Bi3SbS6, sheet by PBEsol+D3(BJ) (remark: doubtful) -> electron affinity (EA) 5.2 eV
LiCuH₂ in R3̄m, No. 166, started as C2/m by MACE-MPA-0 (machine-learned potential) (remark: without LO-TO splitting) -> highest phonon wavenumber at q = 0 (without LO–TO splitting) 1844 cm-1
Al2PAs in R3m, +1% biaxial strain in the (0001) plane, other dimensions held by GGA-PBEsol -> average nearest-neighbor distance 2.406 angstrom, minimum first-shell coordination distance d_min of As 2.451 angstrom, first-shell As bond distance (max.) 2.466 angstrom
Rh₆PbGe in P6̄m2, No. 187 by GGA-PBEsol (remark: doubtful: it includes the strain energy of another functional's geometry) -> formation energy from the elements 0.0 eV atom⁻¹
ordered Sn₀.₂Ge₀.₁Si₀.₇ in R3m, No. 160, +1.5% biaxial strain in the (0001) plane by GGA-PBEsol -> mean density of states in a window of roughly ±0.2 eV centred on EF 0.077 states/eV per atom, ΔE vs. the undeformed cell 4.817 meV/atom, mean in-plane normal stress in the tension-positive convention 2.292 GPa
AuCu₅I₆ in P3m1, No. 156, -1% biaxial strain in the (11-20) plane by GGA-PBEsol -> volume per atom 27 Å^3/atom
ordered Ba₀.₅Ca₀.₅Cd₂Sb₂ in P2/m, No. 10, +4.5% uniaxial strain along [010] by revPBE (remark: doubtful) -> mean density of states in a window of roughly ±0.2 eV centred on EF 0.036 states/eV per atom
LiBiH6 in R-3 by AM05 -> single-crystal elastic constant C44 11.42 GPa, Poisson's ratio νH in the Hill approximation 0.184, longitudinal sound velocity vl (polycrystalline) 2.167 km/s, polycrystalline transverse sound velocity 1.349 km/s, Debye temperature ΘD from the average sound velocity 201.3 K
ordered In₀.₅Al₀.₅P in P4̄m2, No. 115, -2% uniaxial strain along [001] by GW (G0W0 from PBE) -> calculated direct band gap 2.346 eV; vs expt.: In0.5Al0.5P (alloy, F-43m): smallest direct gap = 2.69 eV (film, 5 K)
ordered NiGe₀.₂₅Si₀.₇₅ in Cmc2₁, No. 36 by GGA-PBE -> volume per atom 13 Å^3/atom
FeSi-type RuGe, at 6 GPa by GGA-PBE -> volume per atom 14 Å^3/atom
TiMoN₂ in P3m1, No. 156 by PET-OMat-S (machine-learned potential) -> single-crystal elastic constant C44 200.3 GPa, Poisson's ratio νH in the Hill approximation 0.251, longitudinal sound velocity vl (polycrystalline) 8.600 km/s, polycrystalline transverse sound velocity 4.957 km/s, Debye temperature ΘD from the average sound velocity 762.2 K
HgZn4S5 in I-4m2 by GGA-PBEsol -> average electron effective mass 0.12 m₀
SnO₂ in P3₂21, No. 154 by LDA+U (remark: doubtful) -> direction-averaged hole mass mh (harmonic mean) 2.758 m₀
HfPb₅C₃Ge₃ in P3m1, No. 156 by GGA-PBEsol -> a-axis length 3.569 angstrom, unit-cell edge length c 24.16 angstrom, ρ 9.149 g cm⁻³, average nearest-neighbor distance 2.482 angstrom, minimum first-shell coordination distance d_min of Pb 2.232 angstrom, first-shell Pb bond distance (max.) 3.044 angstrom
Al₃As₂Bi in P3m1, No. 156 by GGA-PBE -> min. optical phonon freq. at Γ (imag. as negative) 42.71 cm-1